First-principles data

According to r²SCAN, Mg5Al2 in C2/m has a volume of 20.4 Å³/atom.
At the r²SCAN level, Zr2BiSb2 in P4/mbm shows a volume of 24.7 Å³/atom.
At the r²SCAN level, Fe5Zn2Al in I4/mmm shows a volume of 12.4 Å³/atom.
According to r2SCAN+rVV10, triclinic Ru3(CO)6Cl6·8H2O in P-1, no. 2 has a volume of 12.3 Å³/atom. Measurements on it find a volume of 13.11 Å³/atom (diffraction).
At the r²SCAN level, tetragonal Ba2Ir3PdSb4 in P-4m2, no. 115 shows a volume of 23.4 Å³/atom.
At the r²SCAN level, rhombohedral Cu5Ge2 in R-3m, no. 166 shows a volume of 13.5 Å³/atom.
According to r²SCAN, tetragonal Hf4NbZn3 in P4/mmm, no. 123 has a volume of 18.4 Å³/atom.
According to r²SCAN, tetragonal Ir2HfAl in P4/mmm, no. 123 has a volume of 15.3 Å³/atom.
According to r2SCAN+rVV10, triclinic Sr(OH)Br·4H2O in P-1, no. 2 has a volume of 10.2 Å³/atom.
At the r2SCAN+rVV10 level, K2Ag2PaSe4 in C2/m shows a volume of 26.7 Å³/atom.
According to r²SCAN, orthorhombic K4Mg2PbSn in Amm2, no. 38 has a volume of 39.5 Å³/atom.
According to r2SCAN+U, YPuO5 in C2/c has a volume of 15.2 Å³/atom.
According to r2SCAN+U, tetragonal Ba2SnVO6 in I4/mmm, no. 139 has a volume of 13.3 Å³/atom.
According to r²SCAN, orthorhombic Cs2BeF4 (cesium tetrafluoroberyllate) in Pnma, no. 62 has a volume of 19.1 Å³/atom.
According to r2SCAN+rVV10, C10H14N2O2S in P-1 has a volume of 9.5 Å³/atom.
According to r2SCAN+U, monoclinic CuCoTeO6 in Pc, no. 7 has a volume of 10.0 Å³/atom.
According to r²SCAN, trigonal RbNaHgF6 in P312, no. 149 has a volume of 19.4 Å³/atom.
According to r2SCAN+rVV10, orthorhombic RbPa2S5 in Immm, no. 71 has a volume of 25.3 Å³/atom.
At the r2SCAN+rVV10 level, La3BiTe6 in Cmc21 shows a volume of 37.1 Å³/atom.
At the r²SCAN level, MnNi4Ga in C2/m shows a volume of 11.3 Å³/atom.
At the r²SCAN level, Mg6NiPt5 in Cmmm shows a volume of 15.2 Å³/atom.
At the r2SCAN+rVV10 level, Na3Bi3US8 in R-3m shows a volume of 25.0 Å³/atom.
According to r²SCAN, monoclinic SrAuZn in C2/m, no. 12 has a volume of 23.9 Å³/atom.
According to r²SCAN, BaAgIrF6 in P312 has a volume of 17.8 Å³/atom.
At the r²SCAN level, Ba2TiRuO6 in Fm-3m shows a volume of 12.8 Å³/atom.
At the r2SCAN+U level, trigonal K3CeSb2O6 in P-3m1, no. 164 shows a volume of 19.8 Å³/atom.
At the r²SCAN level, monoclinic Sc3Co2 in C2/m, no. 12 shows a volume of 18.1 Å³/atom.
According to r2SCAN+rVV10, Hg2TeS in R3m has a volume of 30.1 Å³/atom.
According to r²SCAN, tetragonal ScNi2Si2 in I4/mmm, no. 139 has a volume of 13.7 Å³/atom.
According to r²SCAN, cubic Sc4Rh7Ge6 in Im-3m, no. 229 has a volume of 15.8 Å³/atom.
At the r2SCAN+U+rVV10 level, trigonal FeIrCl6 in P-31c, no. 163 shows a volume of 22.4 Å³/atom.
According to r²SCAN, tetragonal CrNiPdPt in I-4m2, no. 119 has a volume of 13.7 Å³/atom.